DFT results

Within r²SCAN+D3(BJ), O substituting for N (next to 6 Ti) in VTiCN (space group R3m) (1 in 8) is found to have a substitution energy of -1.7 eV.

Within DFT-HSE06, Sb_Ti^{0} (next to 4 In, 2 Sb and 6 Ti) in tetragonal Ti5In2Sb (space group I4/mmm) (supercell size: 32 atoms) is found to have a density of states within about 0.4 eV of the Fermi level of 0.473 states/eV per atom.

H_i^{0} in pyrite-type SnN2 (supercell size: 24 atoms) was studied in DFT-r2SCAN, where its largest shift of a host atom equals 0.392 Å.

a (10-10)-oriented hexagonal Mg3La3PdIn2 surface (space group P-62m) (6.6 Å thin film) was studied in r²SCAN+SOC (remark: doubtful), where its density of states within about 0.2 eV of the Fermi level equals 1.261 states/eV per atom.

Within r²SCAN+SOC, Au substituting for Cu in MgCuO2 (space group Cmme) (1 in 8) (remark: doubtful: it includes the strain energy of another functional's geometry) is found to have a substitution energy of 2.5 eV.

A sheet of trigonal AlAsSiS (space group P3m1) (1 monolayer) was studied in DFT (LDA), where its hole mass (harmonic mean over directions) equals 0.170 m_e.

Sr_K in tetragonal KNaLi2S2 (space group P4mm) (1 out of 4) was studied in AM05 (remark: doubtful: it includes the strain energy of another functional's geometry), where its substitution energy equals 0.4 eV.

a (001)-oriented orthorhombic MoPd2 surface (space group Cmcm) (11.1 Å thin film) was studied in DFT-HSE06, where its work function equals 4.9 eV.

Within MACE-MPA-0 (machine-learned potential), tetragonal Co8Al3B (space group P422) is found to have a shear modulus (Hill average) of 37.16 GPa, a Young's modulus (Hill average) of 103.7 GPa, a highest zone-centre vibration of the computed cell of 559.9 cm⁻¹, an energy of mixing from Co2B and Co2Al in the I4/mcm structure of 40.47 meV/atom, a Poisson's ratio (Hill average) of 0.395 and a longitudinal speed of sound in a polycrystal of 5.591 km/s.

Co_Ni (site 1 of 2) in G-phase Ti6Ni7Al16 (1 out of 7) was studied in DFT (LDA) (remark: doubtful: it includes the strain energy of another functional's geometry), where its substitution energy equals 0.0 eV.

Within DFT-PBEsol, cubic ScHfCuGa (space group F-43m) is found to have a density of states within about 0.4 eV of the Fermi level of 0.768 states/eV per atom, a spin polarisation near the Fermi level of -0.97 % and a largest spin moment on one atom of 0.172 μB.

V_Ga^{0} (4-fold site) in tetragonal Ba2Zn4Ga3Si (space group P-4m2) (30 atoms per supercell, pure elements as reference) was studied in DFT-PBEsol, where its formation energy equals 0.7 eV.

Within DFT-HSE06, a (100)-oriented tetragonal BeCdSn2As4 surface (space group I-4) (14.5 Å thin film) is found to have a theoretical smallest direct gap of 1.408 eV.

tetragonal CaY4Pt5 (space group P4/mmm) was studied in PET-OMAD-S (machine-learned potential), where its lowest optical phonon at the zone centre (negative if imaginary) equals 32.99 cm⁻¹.

Within PET-MAD-S 1.6 (machine-learned potential), orthorhombic CsBeF3 (space group P212121) (remark: doubtful) is found to have a formation energy of -3.4 eV per atom.

A neutral Rh vacancy in CaYRh2 (space group P4/mmm) (32-atom cell, from the pure elements) was studied in r²SCAN+rVV10, where its formation energy equals 1.0 eV.

A sheet of hexagonal Co2AsTe2 (space group P63/mmc) (4 ML) was studied in HSE06+D3(BJ) (remark: doubtful), where its work function equals 5.0 eV.

Within DFT (LDA), In_Al (site 2 of 2) in monoclinic Hf4Nb2Al3C3 (space group C2/c) (1 out of 6) (remark: doubtful: it includes the strain energy of another functional's geometry) is found to have a substitution energy of 0.0 eV.

Within DFT-r2SCAN, Fe_Ga (site 1 of 6) in rhombohedral InGa6P3As4 (space group R3m) (1 out of 18) is found to have a substitution energy of 1.6 eV.

N substituting for C (site 2 of 2) in Ti4GaC3 (space group P63/mmc) (16.7% N) was studied in LAK, where its density of states within about 0.4 eV of the Fermi level equals 0.299 states/eV per atom.

Within LAK, rhombohedral Sr2SbBr (space group R-3m) (remark: doubtful) is found to have a mean electron effective mass of 0.34 electron masses.

Within r²SCAN+SOC, Si_Ge^{0} (site 5 of 7) in monoclinic ordered Ge0.875Si0.125 (space group P21/m) (64-atom supercell, Ge-rich conditions) (remark: doubtful: it includes the strain energy of another functional's geometry) is found to have a formation energy of -0.1 eV.

Within MACE-MPA-0 (machine-learned potential), Pt_B (site 2 of 4) in orthorhombic B3Si (space group Imma) (1 out of 24) is found to have a substitution energy of 1.9 eV.

Within SevenNet-0 (machine-learned potential), orthorhombic Ca2IrO4 (space group Cmmm) is found to have a volume of 15 Å³ per atom. In experiments on Ca2IrO4 (P-62m), the volume is 11.70 Å³/atom (diffraction).